Experimentally, bulk BiSbSe2Te (alloy, R-3m) has a band gap of 0.16 eV (300 K, onset of infrared transmittance). Within HSE06@PBE, a sheet of BiSbSe₂Te (R3m) (thickness of 2 layers) is found to have a computed smallest direct gap of 1.121 eV.
Ba₂Cu₂HfS₅ (C2/m) was studied in HISS, where its computed smallest direct gap equals 1.654 eV and its hole mass (harmonic mean over directions) equals 0.550 m_e.
KNaMoO₂F₄ (P4/nmm) was studied in BLYP, where its computed smallest direct gap equals 1.666 eV.
Within HSE06, CaSn₂S₃ (I4/mmm) is found to have a computed smallest direct gap of 0.578 eV and a hole mass (harmonic mean over directions) of 0.104 m_e.
Within HSE06, the (100) surface of Sr2CdSb2 (Cmc21) (7.1 Å film) is found to have a computed smallest direct gap of 0.871 eV.
Within HISS, a sheet of ordered Hf₀.₅Ti₀.₅S₂ (C2/m) (thickness of 4 layers) is found to have a computed smallest direct gap of 1.561 eV.
The (010) surface plane of PbCdSnTe₃ (Imm2) (12.6-Å-thick slab) was studied in HSE06, where its computed smallest direct gap equals 0.387 eV.
Within HSE06+D3(BJ), a sheet of BiGaSnTe (R3m) (1L) is found to have a computed smallest direct gap of 0.697 eV.
Within PBEsol, a (100) film of Mg3Hf2TiN6 (about 13 Å thick (on the ordered crystal's own axes), with Zn for the outermost Mg) is found to have a computed smallest direct gap of 1.024 eV.
CoPSe (P2₁/c) was studied in HSE06, where its computed smallest direct gap equals 1.576 eV and its hole mass (harmonic mean over directions) equals 0.325 m_e.
Within HSE06, the (112̄0) surface plane of Y₂LuScO₆ (P6̄m2) (5.4-Å-thick slab) is found to have a computed smallest direct gap of 3.783 eV.
The (112̄0) surface plane of Ge₆SiC (R3m) (7.6-Å-thick slab) was studied in HISS, where its computed smallest direct gap equals 0.893 eV.
In the lab, bulk BaTa2O6 (tetragonal, P4/mbm) shows a band gap of 3.8 eV. Within HSE06, the (112̄0) surface plane of BaTa₂O₆ (P3̄1m) (5.3-Å-thick slab) is found to have a computed smallest direct gap of 5.927 eV.
The (010) surface of Pt3S2Se2Te2 (Cm) (3.8 Å film) was studied in PBEsol, where its computed smallest direct gap equals 0.745 eV.
Within HSEsol, the (110) surface of Pb2Sn4S3Se3 (P2/m) (3.6 Å film) is found to have a computed smallest direct gap of 1.013 eV.
A sheet of YClBr₂ (C2/m) (thickness of 3 layers) was studied in HISS, where its computed smallest direct gap equals 5.785 eV.
Within HISS, the (112̄0) surface plane of ordered LiNbSe₁.₅S₀.₅ (P3m1) (5.2-Å-thick slab) is found to have a computed smallest direct gap of 0.905 eV.
Within HSE06, the (100) surface plane of Rb₄GaI₅ (I4) (16.9-Å-thick slab) is found to have a computed smallest direct gap of 3.960 eV.
Within r2SCAN, the (112̄0) surface plane of LiLuTe₂ (P3̄m1) (8.4-Å-thick slab) is found to have a computed smallest direct gap of 2.110 eV.
Within TM, Zn6S5Se (C2) is found to have a computed smallest direct gap of 2.019 eV.
RbNbS₃ (Cmc2₁) was studied in HSE06, where its computed smallest direct gap equals 0.172 eV.
Within HSEsol, the (010) surface plane of ordered HgSe₀.₆Te₀.₄ (Imm2) (11.1-Å-thick slab) is found to have a computed smallest direct gap of 0.783 eV.
Within HSE06, Pb₂SnS₂Te (P3̄m1) is found to have a computed smallest direct gap of 0.585 eV.
Within HISS+SOC, ordered PbSnS₁.₅Se₀.₅ (P4mm) is found to have a computed smallest direct gap of 0.267 eV.
When GaAs0.6Sb0.4 (alloy, F-43m) is measured, the band gap is 0.95 eV (298 K, E0 transition; flash-evaporated films and bulk samples, optical measurement). The (100) surface plane of ordered GaAs₀.₆Sb₀.₄ (I4̄m2) (4.1-Å-thick slab) was studied in HSE06, where its computed smallest direct gap equals 1.537 eV.
Within HSE06, the (010) surface plane of ordered Cd₀.₆Hg₀.₄S₀.₂Te₀.₈ (P1) (9.0-Å-thick slab) is found to have a computed smallest direct gap of 1.822 eV.
The (11-20) surface of RbBrF2 (R-3m) (4.6 Å film) was studied in HSE06, where its computed smallest direct gap equals 5.186 eV.
The (010) surface plane of AgCdInSe₃ (Cm) (4.3-Å-thick slab) was studied in PBEsol+D3(BJ), where its computed smallest direct gap equals 1.597 eV.
A (010) film of Tl4InI5 (about 10 Å thick) was studied in N12, where its computed smallest direct gap equals 2.002 eV.
The (11-20) surface of BaCdOS (P63mc) (6.3 Å film) was studied in PBEsol+D3, where its computed smallest direct gap equals 2.152 eV.
Within HISS, a sheet of ordered In₀.₅Ga₀.₅S₀.₅Se₀.₅ (P3m1) (1L) is found to have a computed smallest direct gap of 2.660 eV and a hole mass (harmonic mean over directions) of 0.288 m_e.
The (100) surface plane of Li₂SrSnSe₄ (I4̄2m) (3.5-Å-thick slab) was studied in PBEsol, where its computed smallest direct gap equals 2.067 eV.